DFT results

rutile-type SiO2, substitutional hydrogen impurity at the oxygen site, 6.25% H by DFT-PBEsol → calculated widest band gap in the vicinity of the Fermi level 3.946 eV, calculated HOMO-LUMO gap 0.158 eV [experiment: undoped SiO2 (P42/mnm): optical gap 8.75 eV (single crystal, 290 K, optical absorption threshold)]
(11-20)-oriented SrHgO2 surface (space group R-3m, No. 166), 11.5 Å film by DFT-HSE06 → ionization potential 5.30 eV
(11-20)-oriented TiCo2P2 surface (space group P-3m1, No. 164), 5.4 Å film by PET-OMat-S (machine-learned potential) → surface formation energy 1.82 J/m2
CdGa4O7 (space group C2/c, No. 15), substitutional mercury impurity at the gallium site (site 2 of 2), 1 in 8 by DFT-HSE06 (remark: doubtful: it includes the strain energy of another functional's geometry) → energy of substitution 6.72 eV
ScHf4In5 (space group P4/mmm, No. 123), neutral hafnium-on-scandium antisite, 40-atom cell, from the pure elements by vdW-DF-cx (remark: doubtful: it includes the strain energy of another functional's geometry) → defect formation energy 0.73 eV
Mo2Ir3Rh3 (space group P-6m2, No. 187), neutral molybdenum-on-iridium antisite, 24-atom cell by DFT-HSE06 → density of states within about 0.4 eV of the Fermi energy 0.503 states/eV per atom
NiI3 (space group R-3, No. 148), 2D form, 2 layers by rVV10 → spin polarization near E_F 92.19 %, max. atomic spin moment m_s 0.882 μB
LaZrGe (space group I4/mmm, No. 139), substitutional tin impurity at the germanium site, 1 in 10 by DFT-HSE06 → density of states within about 0.4 eV of the Fermi energy 1.055 states/eV per atom
(101)-oriented ReCr2O6 surface (space group P42/mnm, No. 136), 8.0 Å film by DFT-PBEsol → calculated band-gap energy 0.00 eV
(110)-oriented YRuRhSn surface (space group F-43m, No. 216), 6.9 Å film by DFT-r2SCAN → surface formation energy 1.48 J/m2
La2Ni2O5 (space group P42/m, No. 84) by DFT-PBEsol → polycrystalline shear modulus in the Voigt-Reuss-Hill approximation 62.35 GPa, Young's modulus E in the Hill approximation 163.9 GPa, C11 224.4 GPa, C12 111.0 GPa, C13 89.21 GPa, C33 302.4 GPa
Ca2Zn3Ga4Si (space group P-4m2, No. 115), neutral zinc monovacancy (5-fold site), 30-atom cell, from the pure elements by r2SCAN+SOC (remark: doubtful: it includes the strain energy of another functional's geometry) → defect formation energy 0.95 eV
Ca2MgZn4Ge3 (space group P-4m2, No. 115), neutral calcium monovacancy, 30-atom cell, from the pure elements by DFT-PBEsol → defect formation energy 2.74 eV
Ta2CuAl5 (space group P4/mmm, No. 123), substitutional gold impurity at the copper site, 1 in 4 by DFT-r2SCAN → a-axis length 3.823 Å, cell parameter along the c axis 8.571 Å, mean distance between the dopant and its 12 nearest neighbours 2.823 Å, change in cell volume per atom 1.277 %
Ir2In3 (space group P-3m1, No. 164) by DFT-PBEsol → K_0 151 GPa
(10-10)-oriented Hf2N surface (space group P-3m1, No. 164), 8.3 Å film by DFT-HSE06 → density of states within about 0.2 eV of the Fermi energy 0.836 states/eV per atom
Sn2GeBr6 (space group P-31m) by r2SCAN+rVV10 → K_0 17 GPa
IrN2 (space group P21/c), Hf substituting for Ir, 1 in 16 by r2SCAN+rVV10 → energy of substitution -2.65 eV
In3AsS3 (space group Cm, No. 8) by PET-OMat-S (machine-learned potential) → K_0 26 GPa
BaSrPdAl (space group R3m), (11-20) surface, 11.0 Å film by DFT-HSE06 → WF 2.71 eV
V7Mo2 (space group C2/m), (100) surface, 13.5 Å film by HISS (remark: doubtful: it includes the strain energy of another functional's geometry) → surface formation energy 2.96 J/m2
(110)-oriented CaLaZn surface (space group I4mm, No. 107), 12.7 Å film by DFT-HSE06 → calculated band-gap energy 0.00 eV
(11-20)-oriented CrZrCN surface (space group R3m, No. 160), 7.9 Å film by DFT-HSE06 (remark: not the ground state; doubtful) → WF 2.79 eV
SrIr2In2 (space group P4/nmm, No. 129), neutral iridium monovacancy (4-fold site), 30-atom cell by optPBE-vdW → density of states within about 0.4 eV of the Fermi energy 0.468 states/eV per atom
PdFe5Pt (space group Cm, No. 8) by DFT-PBEsol → density ρ 11.06 g/cm³, average nearest-neighbor distance 2.474 Å, a-axis length 9.414 Å, unit cell dimension b 2.854 Å, cell parameter along the c axis 6.579 Å, lattice parameter β (conventional cell) 99.47 degrees
TiAuAl (space group I4mm, No. 107), substitutional silicon impurity at the aluminum site, 1 in 9 by DFT-PBEsol → density of states within about 0.4 eV of the Fermi energy 0.559 states/eV per atom
W2Rh9Zn (space group P4/mmm), Co substituting for Rh (site 4 of 4), 11.1% Co by DFT-PBEsol → density of states within about 0.4 eV of the Fermi energy 0.842 states/eV per atom
Ta3Pd2 (space group I4/mmm), neutral Ta vacancy (next to 5 Pd and 9 Ta), 25-atom cell, Pd-rich by rSCAN (remark: doubtful: it includes the strain energy of another functional's geometry) → defect formation energy 2.51 eV
Mg3NiO4 (space group Cmmm, No. 65) by DFT-PBEsol → directionally averaged hole effective mass (harmonic mean) 3.448 m₀, polycrystalline shear modulus in the Voigt-Reuss-Hill approximation 116.8 GPa, Young's modulus E in the Hill approximation 285.6 GPa, max. atomic spin moment m_s 1.556 μB, Poisson's ratio (Hill) 0.222, polycrystalline longitudinal elastic wave velocity v_l 8.614 km/s
In8TeS2Se5 (space group Pm, No. 6) by MACE-MPA-0+D3(BJ) (machine-learned potential) (remark: without LO-TO splitting) → maximum zone-center phonon frequency (no LO-TO splitting) 275 cm^-1
NbWIr6 (space group P-6m2, No. 187), neutral iridium monovacancy (site 2 of 2), 24-atom cell by DFT-PBEsol → density of states within about 0.4 eV of the Fermi energy 0.487 states/eV per atom
Pt2Co2SiGe (space group P4mm), Ga substituting for Si, 1 in 4 by DFT-r2SCAN → a-axis length 3.599 Å, cell parameter along the c axis 6.179 Å, mean distance between the dopant and its 9 nearest neighbours 2.527 Å, change in cell volume per atom 1.261 %